compound; space group; case; functional; remark; result; expt.
tetragonal BaMn2Ge2; I4/mmm; (100) face, 6.0-Å-thick slab; HSE06; -; net magnetic moment μ 1.25 μB/atom; -
Au3Ag2CuIn2; Cm; (010) surface, 4.5 Å film; PBEsol; -; electronic DOS in a window of about ±0.2 eV centered on the Fermi energy 0.464 states/eV per atom; -
tetragonal ScAuAg; P4/nmm; (100) face, 3.5-Å-thick slab; HSE06; -; calculated energy gap 0.00 eV; -
orthorhombic Zn3SSeTe; Imm2; (100) face, 10.1-Å-thick slab; HSE06; -; calculated energy gap 2.41 eV; -
cubic Ta3Ru; Fm-3m; point defect V_Ta^0 (next to 4 Ru and 4 Ta), 32-atom supercell, Ru-rich conditions; TM; doubtful: it includes the strain energy of another functional's geometry; energy of formation 4.08 eV; -
tetragonal FeRh3Al2; P4/mmm; -; BEEF-vdW; -; net magnetic moment μ 0.67 μB/atom; -
trigonal Zr3Fe2Cu2P4; P-3m1; point defect Hf_Zr (next to 6 Cu and 6 P), substituted fraction x = 1/9; r²SCAN; -; "unit-cell parameter a 3.726 angstrom; unit-cell edge length c 13.35 angstrom; average nearest-neighbor distance at the 12-coordinate dopant site 2.825 angstrom; relative change in volume per atom -0.282 %"; -
monoclinic Cd3ZnS3Te; Cm; (010) face, 6.2-Å-thick slab; PBEsol; -; E_surf 0.31 J m⁻²; -
trigonal BaY2S3; P-3m1; point defect Sc_Y, substituted fraction x = 1/8; r²SCAN; -; electronic DOS in a window of about ±0.4 eV centered on the Fermi energy 0.389 states/eV per atom; -
monoclinic Ca3Pt2Ge3; P21/m; point defect Pt_i^0, cell size N_atoms = 32; PBEsol; -; electronic DOS in a window of about ±0.4 eV centered on the Fermi energy 0.482 states/eV per atom; -
ZnMoO4; P2/c; -; HSE06; -; cell volume per atom 11.0 A^3/atom; ZnMoO4 (P-1): volume 14.27 Å³/atom (diffraction)
monoclinic CdHgTe2; P21/c; 2D slab, 1-layer; LDA; -; hole effective mass (harmonic mean over directions) 0.601 mₑ; -
hexagonal ZrAuIn; P63mc; (11-20) face, 4.6-Å-thick slab; TM; -; calculated energy gap 0.00 eV; -
Ag2HPS4; P1; As substituting for P, 1 in 4; HSE06; doubtful: it includes the strain energy of another functional's geometry; energy of substitution 0.94 eV; -
rhombohedral Nb6Ru7; R-3m; (10-11) face, 4.4-Å-thick slab; r²SCAN; -; "mean NN distance 2.522 angstrom; film thickness (nucleus to nucleus) 3.459 angstrom; shortest nearest-neighbor distance 2.476 angstrom"; -
In2Ga2AlSb5; I-4m2; -; HSE06; -; "calculated largest energy gap near the Fermi level 0.684 eV; calculated energy gap between occupied and unoccupied states 0.684 eV"; -
rhombohedral Sc3Pt4In; R-3m; (10-10) face, 4.0-Å-thick slab; r²SCAN; -; vacuum work function 3.49 eV; -
tetragonal HfZr3Au2; P4mm; -; LDA; doubtful: it includes the strain energy of another functional's geometry; ΔEf -0.44 eV per atom; -
hexagonal BaIr; P63/mmc; point defect C_i^0, cell size N_atoms = 32; r²SCAN; -; maximum host-atom displacement Δr_max 0.184 angstrom; -
trigonal ScCuSe2; P3m1; (11-20) face, 11.7-Å-thick slab; HSE06; -; calculated direct gap Eg,dir 2.079 eV; -
monoclinic Sn3Ge8Si3; Cm; -; r²SCAN; -; electronic DOS in a window of about ±0.4 eV centered on the Fermi energy 0.055 states/eV per atom; -
Zr3CrSe6; R-3; W substituting for Zr (site 2 of 2), 1 in 9; r²SCAN+rVV10; -; "electronic DOS in a window of about ±0.4 eV centered on the Fermi energy 0.380 states/eV per atom; near-EF spin polarization 25.30 %; net magnetic moment of the simulation cell (spin only) 10.51 μB; max. atomic spin moment ms 3.718 μB"; -
Al4N2PAs; P3m1; neutral N vacancy (site 2 of 2), 32-atom cell, from the pure elements; rev-vdW-DF2; doubtful: it includes the strain energy of another functional's geometry; energy of formation 3.47 eV; -
trigonal LiAg3Lu4Te8; P-3m1; -; PET-MAD-S 1.6 (machine-learned potential); -; cell volume per atom 27.8 A^3/atom; -
rhombohedral Mo2AlC; R3m; (11-20) face, 4.5-Å-thick slab; r²SCAN; -; vacuum work function 3.93 eV; -
orthorhombic La2PtCu3Al4; C222; point defect Sn_Al (site 2 of 3), substituted fraction x = 1/12; r²SCAN; -; "unit-cell parameter a 6.060 angstrom; cell parameter along the b axis 6.085 angstrom; unit-cell edge length c 10.36 angstrom; average nearest-neighbor distance at the 4-coordinate dopant site 2.621 angstrom; relative change in volume per atom 1.222 %"; -
trigonal ditungsten carbide (W2C); P-31m; (11-20) face, 10.4-Å-thick slab; PBEsol; -; calculated energy gap 0.00 eV; bulk W2C (orthorhombic, Pbcn): band gap 0 eV (metallic, no gap)
orthorhombic NbV2W9; Immm; -; PET-OMAD-S (machine-learned potential); -; "polycrystalline shear modulus in the Voigt-Reuss-Hill approximation 99.84 GPa; aggregate Young's modulus Y (VRH) 266.0 GPa; maximum phonon frequency at Γ (simulation cell) 263.1 cm^-1; energy relative to the composition-weighted average of VW3 and NbW3 in their Fm-3m forms 7.395 meV/atom; Poisson's ratio (Voigt–Reuss–Hill average) 0.332; longitudinal sound velocity vl (polycrystalline) 4.890 km s⁻¹"; -
Ta3B4; Immm; Sn substituting for Ta (7-fold site), 1 in 15; HSE06; -; electronic DOS in a window of about ±0.4 eV centered on the Fermi energy 0.226 states/eV per atom; -
orthorhombic CaAgSb; Pnma; -; TM; doubtful: it includes the strain energy of another functional's geometry; ΔEf -0.69 eV per atom; -
Pb6S5Se; Pmmm; As substituting for S (site 3 of 3), 1 in 10; HSE06; -; "calculated largest energy gap near the Fermi level 0.476 eV; calculated energy gap between occupied and unoccupied states 0.000 eV"; -
orthorhombic Ta4CdRh11; Amm2; dopants close together; PET-OMat-S (machine-learned potential); -; E(pair) − E(isolated defects) -0.072 eV; -